{"formula": "triclinic CH2N4", "sg": "P1", "case": "P = 2 GPa", "xc": "rVV10", "unit-cell parameter a [Å]": 3.399, "lattice parameter b [Å]": 4.501, "unit-cell parameter c [Å]": 4.891, "mass per unit volume [g/cm³]": 1.787, "avg. NN distance r_NN [Å]": 1.175, "shortest bond length from N to its first coordination sphere [Å]": 1.065, "experiment": "CH2N4 (P1): a = 3.725, b = 4.773, c = 4.936 Å (293 K, X-ray diffraction, on the paper's own axes)"}
{"formula": "beta-oxalic acid (C2H2O4)", "case": "P = 3 GPa", "xc": "rVV10", "frequency of the lowest Γ-point optical mode (negative values denote imaginary frequencies) [cm⁻¹]": 90.19}
{"formula": "monoclinic CaTi2O5", "sg": "C2", "xc": "rigid-ion Morse (force field)", "mean atomic volume [A^3/atom]": 12.4}
{"formula": "WCo3Al2", "sg": "P4/mmm", "xc": "HSE", "frequency of the lowest Γ-point optical mode (negative values denote imaginary frequencies) [cm⁻¹]": 122.1}
{"formula": "rhombohedral Ga2Al3N5", "sg": "R3m", "xc": "GGA-PBEsol", "electron effective mass [m₀]": 0.24}
{"formula": "monoclinic La3NOS2", "sg": "C2/m", "xc": "SevenNet-0 (machine-learned potential)", "formation energy [eV atom⁻¹]": -2.41}
{"formula": "orthorhombic Sr4SSe3", "sg": "Pmmm", "xc": "r²SCAN+D3(BJ)-ATM", "remark": "doubtful", "electron effective mass [m₀]": 0.39}
{"formula": "orthorhombic Ag8CuNi", "sg": "Cmmm", "case": "-1.5% equibiaxial strain in (001)", "xc": "EAM (force field)", "strain-induced change in total energy [meV atom⁻¹]": 2.364, "average in-plane normal stress (+ tensile, − compressive) [GPa]": -1.621}